Tersoff (force field) run on hexagonal-diamond germanium (P6_3/mmc), -1.5% uniaxial strain along [11-20] (remark: without LO-TO splitting) finished: highest optical phonon frequency at Γ = 339 cm-1; vs lab value: unstrained Ge (4-layer polytype, P63/mmc): highest zone-centre phonon = 299 cm⁻¹ (powder, Raman)